When rhombohedral Pd3Al4 [R-3m, No. 166] is calculated with r2SCAN meta-GGA, the V/N is 15.3 A^3/atom. We ran r²SCAN+rVV10 on HgZn6O7 [P63] and found that its V/N is 12.3 A^3/atom. We ran r2SCAN meta-GGA on Cu15O16 [C2/m] and found that its V/N is 10.6 A^3/atom. When tetragonal LuHf2Pt3Sn2Bi [I-4m2, No. 119] is calculated with r2SCAN meta-GGA, the V/N is 22.2 A^3/atom. We ran r2SCAN meta-GGA on monoclinic KNa3GeNb2TeO12 [C2/m, No. 12] and found that its V/N is 13.4 A^3/atom. We ran OFR2 on cubic Mg3Pd4Sb [Im-3m, No. 229] and found that its V/N is 16.0 A^3/atom. When trigonal ordered ZnTe0.8Se0.2 [P3m1, No. 156] is calculated with r²SCAN+rVV10, the V/N is 27.0 A^3/atom. When tetragonal Tl2CdSiS4 [I-42m, No. 121] is calculated with r2SCAN meta-GGA, the V/N is 24.8 A^3/atom. We ran r²SCANh on Bi3HfZrTa11O36 [P1] and found that its V/N is 12.6 A^3/atom. When Ag7CuAl7BTe16 [P2] is calculated with HSEsol, the V/N is 28.9 A^3/atom. We ran r2SCAN meta-GGA on orthorhombic La6Zn2O6Te2Se3 [Imm2, No. 44] and found that its V/N is 21.8 A^3/atom. When rhombohedral dysprosium oxychloride (DyOCl) [R-3m, No. 166] is calculated with r2SCAN meta-GGA, the V/N is 19.8 A^3/atom. We ran r2SCAN meta-GGA on rhombohedral Ca3MnN3 [R-3c, No. 167] and found that its V/N is 15.9 A^3/atom. When rhombohedral IrAg12Au7Zn8 [R3m, No. 160] is calculated with r2SCAN meta-GGA, the V/N is 16.4 A^3/atom. When rhombohedral Sb5O6Cl3 [R-3c, No. 167] is calculated with HSE06 hybrid DFT, the V/N is 20.5 A^3/atom. When tetragonal Ba4LaS5 [I4/m, No. 87] is calculated with r²SCAN+rVV10, the V/N is 30.7 A^3/atom. We ran r2SCAN meta-GGA on Mn4SiB4 [Immm] and found that its V/N is 9.1 A^3/atom. When orthorhombic PtSeI [Pmmn, No. 59] is calculated with rev-vdW-DF2, the V/N is 26.9 A^3/atom. We ran r2SCAN meta-GGA on cubic IrPt6CuSi4 [P-43m, No. 215] and found that its V/N is 15.1 A^3/atom. We ran HSE06 hybrid DFT on Ba4Al6O13 [I-43m] and found that its V/N is 17.5 A^3/atom. When rhombohedral SrLaAsTe [R3m, No. 160] is calculated with HSE06+D3, the V/N is 31.5 A^3/atom. We ran r2SCAN meta-GGA on tetragonal TaMoSb [P4/nmm, No. 129] and found that its V/N is 20.6 A^3/atom. We ran HSE06 hybrid DFT on tetragonal SnO(SO4) [P4122, No. 91] and found that its V/N is 12.8 A^3/atom. When rhombohedral CuZn2AlSi2O8 [R3, No. 146] is calculated with HSE06 hybrid DFT, the V/N is 12.3 A^3/atom. When monoclinic bismuth oxide (Bi2O3) [C2, No. 5] is calculated with r2SCAN meta-GGA, the V/N is 18.2 A^3/atom. Experimentally, Bi2O3 (P-421c) has a volume of 16.91 Å³/atom (diffraction). When monoclinic hafnium(IV) nitride (Hf3N4) [P2/c, No. 13] is calculated with r2SCAN meta-GGA, the V/N is 13.2 A^3/atom. In experiments on Hf3N4 (I-43d), the volume is 10.75 Å³/atom (diffraction). When Sc3Ag2Zn2 [C2/m] is calculated with r2SCAN meta-GGA, the V/N is 19.1 A^3/atom. We ran r2SCAN meta-GGA on Y2RuIr3 [R-3m] and found that its V/N is 17.8 A^3/atom. We ran r²SCAN+rVV10 on GeSi3 [R-3m] and found that its V/N is 20.6 A^3/atom. When BaMgSiO4 [P213] is calculated with r2SCAN meta-GGA, the V/N is 16.0 A^3/atom. We ran r²SCAN+rVV10 on MgAl2GeSb4 [I-42m] and found that its V/N is 30.1 A^3/atom. When trigonal NaHf4B6Bi2 [P-3m1, No. 164] is calculated with r2SCAN meta-GGA, the V/N is 14.7 A^3/atom.